Simulation summary

CuPtRuSi [F-43m] | DFT (r2SCAN) | reflectance at a wavelength of 450 nm 52 % | reflectance at a wavelength of 550 nm 45 % | reflectance at a wavelength of 633 nm 51 % | reflectance at a wavelength of 650 nm 51 %
Hf3K2OF12 [R-3m] | DFT (r2SCAN) | atomic volume 13.5 Å³ per atom; vs observed: volume 13.51 Å³/atom (293 K, diffraction)
LaFe6Ga6 [Immm] | DFT (r2SCAN) | mass density 7.68 g/cc
GaNi2Y2 [Immm] | DFT (r2SCAN) | heat of formation -0.55 eV atom⁻¹
NiY4Ge8 [Pmm2] | DFT (r2SCAN) | real part of the dielectric function at 633 nm 0.29 | imaginary part of the relative permittivity at 633 nm 18
MnPbF6 [Fm-3m] | r²SCAN+U | heat of formation -2.57 eV atom⁻¹
C36H38N4O2 [C2] | r²SCAN+rVV10 | E(VB) − E(VB−1) 0.09 eV
C10H4N2S4 [P21/c] | r²SCAN+rVV10 | heat of formation 0.25 eV atom⁻¹
AgTeSe4 [P2/c] | r²SCAN+rVV10 | DOS(EF) (with SOC) 0.36 per eV per atom
Sc4GePSe2 [P2/m] | DFT (r2SCAN) | heat of formation -1.64 eV atom⁻¹
ZrO2 [Pnma] | DFT (r2SCAN) | average Bader volume of Zr 10.0 Å3 | average Bader volume of O 12.9 Å3
LaCu9Zn3 [C2/m] | DFT (r2SCAN) | shortest Cu–Zn distance 2.42 Å | distance between nearest zinc atoms 2.42 Å | distance between nearest copper atoms 2.45 Å | shortest La–Cu distance 3.10 Å
ZnK4P2S8 [P-1] | r²SCAN + spin-orbit coupling | hole-band spin splitting 0.00 meV | valence-band spin-splitting coefficient α 0.00 eV Å | conduction-electron spin splitting 0.00 meV | spin-splitting strength α in the conduction band 0.00 eV Å
Rb4KHg3F12 [Im-3m] | DFT (r2SCAN) | Rb 4p electron count per atom (filled states) 6.0 | occupied Rb 4p band center relative to the Fermi level -9.11 eV | K 3p electron count per atom (filled states) 6.0 | occupied K 3p band center relative to the Fermi level -10.73 eV | Hg 5d electron count per atom (filled states) 9.8 | occupied Hg 5d band center relative to the Fermi level -4.68 eV
SrMgAu2Si2 [P-3m1] | DFT (r2SCAN) | Im ε_inter at ħω = 0.5 eV 46 | Im ε_inter at ħω = 0.75 eV 25 | Im ε_inter at ħω = 1 eV 18 | Im ε_inter at ħω = 1.25 eV 16 | Im ε_inter at ħω = 1.5 eV 11 | Im ε_inter at ħω = 2 eV 13
Gd2Te4O11 [C2/c] | DFT (r2SCAN) | C11 156 GPa | C12 34.1 GPa | C13 40.2 GPa | C22 115 GPa | C23 42.7 GPa | C33 76.1 GPa
KEu(SO4)2·H2O [P21/c] | DFT (r2SCAN) | K0 31 GPa
TaTeS [P21/m] | r²SCAN+rVV10 | average Bader charge of Ta 1.54 e | average Bader charge of Te -0.54 e | average Bader charge of S -1.01 e
C3H7CdCl2NO2 [Pna21] | r²SCAN+rVV10 | calculated energy band gap 4.92 eV
AgCu2Pd5 [I4/mmm] | DFT (r2SCAN) | unscreened Drude plasma energy 6.09 eV | minimum unscreened ħω_p over polarizations 5.59 eV | negative of the ratio of the real to the imaginary part of the permittivity at 633 nm 0.66 | solar absorptance of an opaque sample 29 % | visible light transmittance of a 10 nm film 27 % | spectral width of the hyperbolic regime 0.00 eV
Rh2NiCoLa8 [Cmmm] | DFT (r2SCAN) | atomic volume 32.4 Å³ per atom
Mn7Cr2Nb3 [R-3m] | DFT (r2SCAN) | atomic volume 14.6 Å³ per atom
Ir2La3Si2 [Cmcm] | DFT (r2SCAN) | DOS(EF) (with SOC) 0.61 per eV per atom | cohesion energy calculated with SO coupling 5.76 eV atom⁻¹
ZrNi2Sr2S5 [C2/m] | DFT (r2SCAN) | EFG tensor eigenvalue Vzz for Sr 3.38 ×10²¹ V/m² | EFG asymmetry (Sr) 0.44 | unsigned quadrupole coupling constant (QCC) of Sr 24.9 MHz | highest-frequency Sr NQR line 4.09 MHz | EFG tensor eigenvalue Vzz for Ni 8.28 ×10²¹ V/m² | EFG asymmetry (Ni) 0.29